Simulation summary

compound & space group & case & observed & theory & remark & result \\
\hline
α-aluminum trihydride & - & ε_[0001] = +1%, uniaxial & - & DFT (PBE) & doubtful & mh* (harmonic average over directions) 2.772 m_0 \\
GaSBr & #59 & - & - & rVV10 & - & density ρ 4.257 g/cm³; average distance from each atom to its closest neighbor 2.487 angstrom; a-axis lattice constant 3.601 angstrom; length of lattice vector b 5.187 angstrom; length of lattice vector c 7.591 angstrom; average of the 6 shortest interatomic distances from the Ga site 2.544 angstrom \\
MgHg3O4 & #6 & - & - & r2SCAN meta-GGA & - & volume per atom 16.1 Å3/atom \\
InYAl4N6 & Cm & - & - & DFT (PBEsol) & - & volume per atom 12.3 Å3/atom \\
SrEuMg4Sb4 & P2/m & - & - & PET-OMat-S (machine-learned potential) & - & volume per atom 30.3 Å3/atom \\
matlockite-type SrFBr & P4/nmm & -1% uniaxial strain along [110] & unstrained SrFBr (P4/nmm): refractive index = 1.728 (powder, at 589 nm, in the basal plane, grain immersion in white light) & DFT (PBE) & - & lowest optical phonon frequency at Γ (imaginary shown as negative) 82.70 cm⁻¹; mean high-frequency relative permittivity 3.167; direction-averaged n(0) 1.780 \\
V3NiAl2B & #227 & - & - & DFT (PBE) & - & volume per atom 12.4 Å3/atom \\
zinc-blende BP & F-43m & - & volume = 11.68 Å³/atom (diffraction) & PET-OMat-S (machine-learned potential) & - & volume per atom 11.7 Å3/atom \\
V2Al & #136 & -2.4% equibiaxial strain in (001) & - & DFT (PBE) & - & volume per atom 13.6 Å3/atom \\
LiMg2 & #194 & ε_[0001] = +2%, uniaxial & - & DFT (PBEsol) & - & calculated band gap 0.00 eV \\
aluminium (Al) & #225 & - & bulk modulus = 72.2 GPa (isothermal) & SCAN & - & bulk modulus K 80 GPa \\
Ga3P2As & #44 & ε_[001] = +2.4%, uniaxial & - & GFN1-xTB (tight binding) & - & volume per atom 23.1 Å3/atom \\
NiPt & #221 & - & NiPt (P4/mmm): formation enthalpy = -19 kJ/mol, or -0.096 eV/atom (298 K, calorimetry) & SevenNet-0 (machine-learned potential) & - & formation energy -0.05 eV/atom \\
CaCuAlSb2 & #156 & +1.5% (0001) biaxial strain, out-of-plane dimension fixed & - & vdW-DF-C09 & - & electronic DOS in a window of about ±0.2 eV centered on the Fermi energy 0.073 states/eV per atom; strain energy 5.060 meV atom⁻¹; mean in-plane stress σ∥ (positive = tensile) 2.056 GPa \\
SnPtS2Se2 & - & sheet, +2% uniaxial strain in its plane, at right angles to a shortest lattice vector, other dimensions held & - & rev-vdW-DF2 & - & mh* (harmonic average over directions) 0.431 m_0; strain energy 3.581 meV atom⁻¹; σ2D (uniaxial, tensile positive) 1.426 N/m \\
In3GaP4 & #215 & ε_[110] = -3.6%, uniaxial & - & PBE+D3(BJ) & - & strain energy 9.691 meV atom⁻¹; uniaxial stress σ (positive in tension) -3.655 GPa \\